{"compound": "Ba3PtO4", "space_group": "I4/mmm", "method": "GGA-PBEsol", "remark": "without LO-TO splitting", "highest Γ-point phonon frequency [cm⁻¹]": 627}
{"compound": "W3VSi2C6", "space_group": "P3m1", "system": "10 GPa", "method": "r²SCAN", "remark": "without LO-TO splitting", "highest Γ-point phonon frequency [cm⁻¹]": 820}
{"compound": "SrIrCuZn", "space_group": "R3m", "method": "HSE", "remark": "without LO-TO splitting", "highest Γ-point phonon frequency [cm⁻¹]": 230}
{"compound": "D019 WCo3", "space_group": "P63/mmc", "system": "-3% biaxial strain in the (10-10) plane", "method": "r²SCAN", "remark": "without LO-TO splitting", "highest Γ-point phonon frequency [cm⁻¹]": 331}
{"compound": "CaAl2Si2O8", "space_group": "P-3", "method": "r²SCAN", "remark": "without LO-TO splitting", "highest Γ-point phonon frequency [cm⁻¹]": 1185}
{"compound": "ordered MgSe0.5Te0.5", "space_group": "I-42d", "system": "3 GPa", "method": "GGA-PBEsol", "remark": "without LO-TO splitting", "highest Γ-point phonon frequency [cm⁻¹]": 323}
{"compound": "Nb2ZnC", "space_group": "P63/mmc", "system": "-1% biaxial strain in the (10-10) plane", "method": "PET-OMat-S (machine-learned potential)", "remark": "without LO-TO splitting", "highest Γ-point phonon frequency [cm⁻¹]": 655}
{"compound": "ZrSSe", "space_group": "P-3m1", "system": "lattice fixed to that of PtSSe", "method": "r2SCAN+D3(BJ)", "remark": "without LO-TO splitting", "highest Γ-point phonon frequency [cm⁻¹]": 376}
{"compound": "TiAl7", "space_group": "P2/m", "method": "EAM (force field)", "remark": "without LO-TO splitting", "highest Γ-point phonon frequency [cm⁻¹]": 301}
{"compound": "Cs3SO4Cl", "space_group": "P-43m", "method": "SevenNet-0 (machine-learned potential)", "remark": "without LO-TO splitting", "highest Γ-point phonon frequency [cm⁻¹]": 981}
{"compound": "InSi3C3N", "space_group": "Pm", "method": "GGA-PBEsol", "remark": "without LO-TO splitting", "highest Γ-point phonon frequency [cm⁻¹]": 840}
{"compound": "zinc telluride", "space_group": "P63mc", "method": "HSE", "remark": "without LO-TO splitting", "highest Γ-point phonon frequency [cm⁻¹]": 200, "observed": "ZnTe (F-43m): highest zone-centre phonon = 176.8 cm⁻¹ (inelastic neutron scattering at room temperature)"}
{"compound": "copper(II) sulfide", "space_group": "P63mc", "system": "under biaxial strain of +2.4% in the (0001) plane", "method": "r²SCAN", "remark": "without LO-TO splitting", "highest Γ-point phonon frequency [cm⁻¹]": 323, "observed": "CuS (P63/mmc): highest zone-centre phonon = 475 cm⁻¹ (film, Raman spectroscopy)"}
{"compound": "ordered Nb0.25Ta0.75", "space_group": "P42/mmc", "method": "GGA-PBEsol", "remark": "without LO-TO splitting", "highest Γ-point phonon frequency [cm⁻¹]": 251}
{"compound": "aluminum diboride", "space_group": "P6/mmm", "system": "+2.4% axial strain along [11-20] at fixed cross-section", "method": "MACE-MPA-0 (machine-learned potential)", "remark": "without LO-TO splitting", "highest Γ-point phonon frequency [cm⁻¹]": 617, "observed": "unstrained AlB2 (hexagonal AlB2-type, P6/mmm): highest zone-centre phonon = 980 cm⁻¹ (Raman scattering)"}
{"compound": "B3As2Sb", "space_group": "I-4m2", "system": "+6.75% shear strain between [001] and [110]", "method": "r²SCAN", "remark": "without LO-TO splitting", "highest Γ-point phonon frequency [cm⁻¹]": 710}